Simulation summary

Within PET-OMAD-S (machine-learned potential), AuCu$_3$Sb$_4$ [P2/m] is found to have a shear modulus (VRH average) of 26.58 GPa and a Young's modulus E in the Hill approximation of 72.58 GPa.
Within PET-OMat-S (machine-learned potential), NbV [P2$_1$/m] is found to have a lowest Γ-point phonon frequency excluding acoustic modes (imaginary reported as negative) of 99.76 cm-1.
m-hafnia (biaxially strained by +1% in the (001) plane) was studied in HSE06@PBE, where its computed direct band gap equals 5.851 eV. In the lab, unstrained HfO2 (monoclinic, P21/c) shows a smallest direct gap of 5.61 eV (powder, 300 K, diffuse reflectance).
Ba$_2$O$_9$SrTi$_3$ [Amm2] (biaxially strained by -0.5% in the (001) plane) was studied in rigid-ion Morse (force field) (remark: doubtful), where its cell volume per atom equals 12.5 Å³ per atom.
Within GGA-PBEsol, a sheet of ZrHfS2Se2 (on the lattice of ZrPtS2Se2) is found to have an E$_{vac}$ − E$_{CBM}$ of 5.34 eV.
Within HSE06@PBE, ordered Sn$_{0.5}$GeSi$_{1.5}$N$_4$ [Pm] (under uniaxial strain of -2% in the [001] direction) is found to have a computed direct band gap of 3.912 eV.
nickeline (nickel arsenide) was studied in GGA-PBEsol (remark: doubtful: it includes the strain energy of another functional's geometry), where its formation energy equals -0.31 eV per atom. Experiment gives it a formation enthalpy of -72 kJ/mol (hexagonal, 298 K).
wurtzite AlSb [P63mc] (-2.25% uniaxial strain along [0001], other dimensions held) was studied in r²SCAN, where its lowest Γ-point phonon frequency excluding acoustic modes (imaginary reported as negative) equals 46.38 cm-1.
Within r²SCAN+D4, Mg2CdZnO4 [P4mm] (+1.6% uniaxial strain along [110], other dimensions held) is found to have a computed direct band gap of 2.680 eV.
Within GGA-PBE, GePb$_4$ [R-3m] is found to have a density of states N(E) averaged over approximately E$_F$ ± 0.2 eV of 0.287 states/eV per atom, a shear modulus (VRH average) of 10.92 GPa, a Young's modulus E in the Hill approximation of 29.11 GPa, a C11 of 44.61 GPa, a C12 of 20.53 GPa and a C13 of 21.23 GPa.
1T-vanadium diselenide (constrained to the PtSe$_2$ lattice) was studied in LDA, where its net magnetic moment μ equals 0.43 μB/atom.
ordered YSc$_{0.5}$Al$_{0.5}$N$_2$ [P4mm] was studied in GGA-PBEsol, where its crystallographic density D$_x$ equals 5.124 g/cc, its mean NN distance equals 2.122 Å, its lattice parameter along the a axis equals 3.308 Å, its unit cell dimension c equals 9.055 Å and its mean bond length between the Al site and its 6 nearest neighbours equals 2.235 Å.
fluorite calcium fluoride was studied in LDA, where its computed bandgap equals 7.34 eV. When it is measured, the band gap is 12.0 eV.
Hf$_2$N$_6$VZr$_3$ [C2] (under uniaxial strain of -1.5% in the [010] direction) was studied in MACE-MPA-0 (machine-learned potential), where its strain energy equals 2.490 meV per atom and its uniaxial stress (tension positive) equals -4.619 GPa.
Within r²SCAN+D3(BJ), cubic bismuth trifluoride (Fm-3m starting geometry) (remark: doubtful: it includes the strain energy of another functional's geometry) is found to have a formation energy of -2.45 eV per atom. Measurements on it find a formation enthalpy of -910.4 kJ/mol (cubic, 298 K).
Within GGA-PBEsol, AsB$_3$Sb$_2$ [Imm2] (biaxially strained by -1.5% in the (001) plane) (remark: doubtful) is found to have an ε$_∞$ (isotropic average) of 10.94 and a long-wavelength index of refraction (isotropic average) of 3.307.
Ge2ZrTiO6 [P4/mmm] (at 8 GPa) was studied in GGA-PBE, where its computed bandgap equals 1.26 eV.
Within r²SCAN, W3MoGeSi7 [Pm] (-2% biaxial strain in the (010) plane) is found to have a cell volume per atom of 13.2 Å³ per atom.
Within HSE, CuN$_2$RbV [P-4m2] is found to have a net magnetic moment μ of 0.20 μB/atom.
Within GFN1-xTB (tight binding), Nb [Im-3m] is found to have a shear modulus (VRH average) of 35.86 GPa, a Young's modulus E in the Hill approximation of 95.96 GPa, a C11 of 140.7 GPa, a C12 of 77.87 GPa, a C44 of 39.15 GPa and a Poisson's ratio (Hill) of 0.338. In experiments on Nb (Im-3m), the shear modulus is 37.5 GPa (bcc, polycrystal, 298 K, commercial purity), the Young's modulus is 104 GPa (298 K, dynamic impact), the C11 is 246.5 GPa (bcc, single crystal, 300 K), the C12 is 134.5 GPa (bcc, single crystal, 300 K), the C44 is 28.2 GPa (bcc, single crystal, 298 K) and the Poisson's ratio is 0.397 (bcc, 298 K).
A sheet of MnNiCl4 was studied in GGA-PBE, where its computed bandgap equals 0.68 eV.
ordered W$_{0.5}$Mo$_{0.5}$GeSi [Amm2] (biaxially strained by +0.5% in the (001) plane) was studied in GGA-PBE, where its lattice parameter along the a axis equals 4.665 Å, its cell parameter along the b axis equals 4.670 Å, its unit cell dimension c equals 8.058 Å, its crystallographic density D$_x$ equals 9.104 g/cc, its mean NN distance equals 2.647 Å and its distance from molybdenum to the closest atom in its first coordination shell equals 2.661 Å.
ordered MoS$_{1.5}$Se$_{0.5}$ [Imm2] (biaxially strained by -1.5% in the (001) plane) was studied in PBE+D3(BJ), where its computed bandgap equals 0.66 eV. Measurements on MoS1.5Se0.5 (alloy, P63/mmc) find an optical gap of 1.79 eV (1 layer, photoluminescence).
Within rev-vdW-DF2, boron arsenide (BAs) [P6$_3$/mmc] (ε$_{biax}$ = +1% in the (0001) plane, all other strains zero) is found to have a computed bandgap of 0.00 eV. As measured, unstrained BAs (cubic (zinc blende), F-43m) has a band gap of 1.82 eV (single crystal, 300 K, UV-visible absorption).